Calculated properties

According to WC, the W-Co-Pt compound W₂CoPt in #47 has a density of states within about 0.2 eV of the Fermi level of 0.713 states/eV per atom, a mean Fermi velocity of 3.237 10⁵ m/s, a spin polarisation near the Fermi level of 25.10 % and a largest spin moment on one atom of 0.444 μB. According to HSEsol, CeZnIn in P63/mmc (+2.25% biaxial strain in the (11-20) plane) (remark: doubtful: the cells may be in different spin or electronic states, so their differences needn't come from the stated change) has a density of states within about 0.2 eV of the Fermi level of 0.404 states/eV per atom, a spin polarisation near the Fermi level of -3.32 % and a largest spin moment on one atom of 1.168 μB. At the rev-vdW-DF2 level, VSeTe in #164 (on the lattice of MoSeTe) shows a density of states within about 0.4 eV of the Fermi level of 0.652 states/eV per atom, a spin polarisation near the Fermi level of -18.38 % and a largest spin moment on one atom of 0.886 μB. At the HSE06 hybrid DFT level, SnGe₈Si₃ in #156 shows a calculated band gap of 0.21 eV. At the LDA (VWN) level, MnIr3O8 in R-3m shows a net magnetic moment of 0.20 μB per atom. At the DFT (PBEsol) level, CrCo₃S₄ (chromium cobalt sulfide) in #215 (+1% biaxial strain in the (001) plane) shows a volume of 16.2 Å³ per atom. According to r2SCAN meta-GGA, BaAl₂Ga₂O₇ (barium aluminum gallium oxide) in #176 (at 3 GPa) has a volume of 12.0 Å³ per atom. According to PET-OMat-S (machine-learned potential), Fe2Co5Ni3 in P3m1 has a shear modulus (Hill average) of 71.19 GPa, a Young's modulus (Hill average) of 184.7 GPa, an elastic constant C11 of 275.6 GPa, an elastic constant C12 of 133.0 GPa, an elastic constant C13 of 67.25 GPa and an elastic constant C33 of 283.1 GPa. At the PET-OMat-S (machine-learned potential) level, Ti₃Cr₃C₄ (titanium chromium carbide) in #156 shows a formation energy of -0.26 eV per atom. According to PBEsol+DMFT, the Rh-Co-Pt compound RhCo₆Pt in #123 (-4.5% biaxial strain in the (100) plane) has a largest lasting moment of a d shell in the paramagnet of 0.781 μB, a largest instantaneous moment of a d shell of 1.636 μB and a mass enhancement of the quasiparticles of 2.111. According to DFT (PBEsol), CePdAs₂ (cerium palladium arsenide) in #129 has a density of 8.518 g/cm³, a mean distance to the nearest neighbour of 2.742 Å, a lattice constant a of 3.975 Å, a lattice constant c of 9.781 Å and a mean distance from the Ce site to its 12 nearest neighbours of 3.082 Å. According to r2SCAN meta-GGA, double perovskite strontium copper tungstate (-1.5% biaxial strain in the (100) plane) has a lattice constant c of 8.475 Å, a density of 7.024 g/cm³, a mean distance to the nearest neighbour of 2.060 Å, a shortest distance from Sr to its first shell of neighbours of 2.607 Å, a longest distance from Sr to its first shell of neighbours of 2.732 Å and a strain normal to the (100) plane of 1.161 %. As measured, unstrained Sr2CuWO6 (I4/m) has a = 5.417, c = 8.398 Å (diffraction).